crystal & space group & case & experimental value & functional & result \\
\hline
SnGa2Te & I-42d & - & - & DFT (r2SCAN) & crystallographic density Dx 5.33 g/cc; energy relative to the most stable decomposition products 36 meV/atom; cohesive energy 2.98 eV/atom \\
Ge5Te6 & P-31c & - & - & DFT (r2SCAN) & heat of formation -0.01 eV/atom \\
LaGeBi & Cmcm & (111) slab & - & r2SCAN+rVV10 & surface energy 0.86 J/m² \\
In2CuPSe2 & I-4m2 & (001) slab & - & r2SCAN+rVV10 & surface energy 0.38 J/m² \\
BiAgBaSe3 & Cmcm & - & - & r2SCAN+rVV10 & heat of formation -1.04 eV/atom \\
CoNiS4 & P2_1/c & - & - & DFT (r2SCAN) & shear elastic modulus 70 GPa; E 171 GPa \\
RbO3 & P2_1/c & (11-1) slab & - & DFT (r2SCAN) & valence band maximum below the vacuum level 4.75 eV \\
Sc4GeTe3 & Cmmm & - & - & DFT (r2SCAN) & mean interband contribution to Im ε between 800 and 2500 nm 7.9; mean absorption cross section per unit volume of a small sphere in water at wavelengths from 700 to 1350 nm 8.8 μm² per μm³; mean absorption cross section per unit volume of a small sphere in water at wavelengths from 400 to 700 nm 14.8 μm² per μm³ \\
Sm2Ir2Cu & Immm & - & - & DFT (r2SCAN) & crystallographic density Dx 12.35 g/cc; energy relative to the most stable decomposition products -6 meV/atom; density of states at the Fermi level 0.58 per eV per atom \\
CoLaGe3 & I4mm & (110) slab, NSP calculation & - & DFT (r2SCAN) & surface energy 1.18 J/m² \\
CuSr2Si3 & Fmmm & - & - & linear response in r2SCAN & electron-phonon mass enhancement parameter λ 0.10 \\
HfZr2 & P6/mmm & (20-21) surface & - & DFT (r2SCAN) & work function Φ 3.19 eV \\
V4CaO6 & Cmcm & - & - & hybrid DFT (HSE06) & computed electronic band gap 0.41 eV \\
Cu4YSi2 & Cmmm & - & - & DFT (r2SCAN) & crystallographic density Dx 6.56 g/cc; energy relative to the most stable decomposition products 35 meV/atom; cohesive energy 4.57 eV/atom; density of states at the Fermi level 0.27 per eV per atom \\
Tl2Se3 & P2_1/c & - & - & optB86b-vdW & heat of formation -0.14 eV/atom \\
SnTi4O10 & P-1 & - & - & DFT (r2SCAN) & heat of formation -3.00 eV/atom \\
rutile GeO2 & P4_2/mnm & - & - & AMSET without the carriers' screening of phonons (r2SCAN's bands fitted to HSE06's, with spin-orbit coupling) & relative contribution of polar optical phonons to hole scattering in the pure crystal at 900 K 100 %; AMSET p-type PF_best/PF_worst at 900 K and the optimal doping for the best axis 1.0; p-type PF_max (AMSET, best axis, 900 K) 2.4 μW/(cm K²); AMSET-predicted p-type electrical conductivity at a carrier density of 10¹⁹ cm⁻³ and T = 900 K 3 S/cm; AMSET carrier mobility at a p-type doping level of 10¹⁹ cm⁻³ and T = 900 K 2 cm²/Vs \\
delta-GaSe & P63mc & - & GaSe (P-6m2): bulk modulus = 35.5 GPa (synchrotron X-ray diffraction in a diamond anvil cell) & r2SCAN+rVV10 & bulk modulus B0 32 GPa \\
D019 GaMn3 & - & - & - & DFT (r2SCAN) & bulk modulus B0 85 GPa \\
NOCl & P2_1/c & - & - & rev-vdW-DF2 & heat of formation -0.11 eV/atom \\
VNb3La4O16 & P-4 & - & - & DFT (r2SCAN) & ε_elec from r2SCAN 4.40 \\
orthorhombic perovskite ScLaO3 & - & temperature: 300, mass of: La, mass: 88.9 & - & Boltzmann equation in r2SCAN, with La's mass set to 88.9 & Tr(κph)/3 at room temperature from the phonon Boltzmann equation at the r2SCAN level, with one atomic species assigned a different mass 5.27 W m⁻¹ K⁻¹; phonon thermal conductivity κph in the highest-κ direction at room temperature, from the Boltzmann equation with r2SCAN and a modified mass for one element 5.55 W m⁻¹ K⁻¹; lowest directional κL at room temperature (r2SCAN, phonon BTE, mass of one element altered) 4.76 W m⁻¹ K⁻¹; r2SCAN-BTE phonon thermal conductivity anisotropy factor (highest/lowest direction) at room temperature after changing the atomic mass of one element 1.17; isotopically pure average lattice thermal conductivity at room temperature (r2SCAN, BTE, one element's mass changed) 5.28 W m⁻¹ K⁻¹; average frequency-normalised phonon broadening at room temperature from Boltzmann transport in r2SCAN with a modified mass for one element 2.34 % \\
V2ScRb3O8 & P-3m1 & - & - & DFT (r2SCAN) & lowest optical phonon frequency 43 cm-1; wavenumber span over which the real part of the dielectric function ε1 is negative, within 770 to 1250 cm⁻¹ 49.9 cm-1 \\
Bi2Cd & P-3m1 & - & - & r2SCAN+rVV10 & heat of formation 0.09 eV/atom \\